With DFT (PBEsol), we obtain for B2 PdSc a mean atomic volume of 17.4 Å³/atom. In experiments on it, the volume is 17.69 Å³/atom (diffraction).

With DFT (PBEsol), we obtain for Sn₃Y₅ in P6₃/mcm a net magnetization of 0.00 Bohr magnetons per atom.

With rev-vdW-DF2, we obtain for pyrite-type platinum diantimonide a bulk modulus B of 108 GPa.

Calculations on beta-cadmium tellurite with DFT-LDA yield a lattice parameter a of 7.232 angstrom, a unit cell dimension b of 14.268 angstrom and a c-axis length of 10.874 angstrom. Experimentally, CdTeO3 (Pnma) has a = 7.458, b = 14.522, c = 11.046 Å (293 K, diffraction, on the paper's own axes).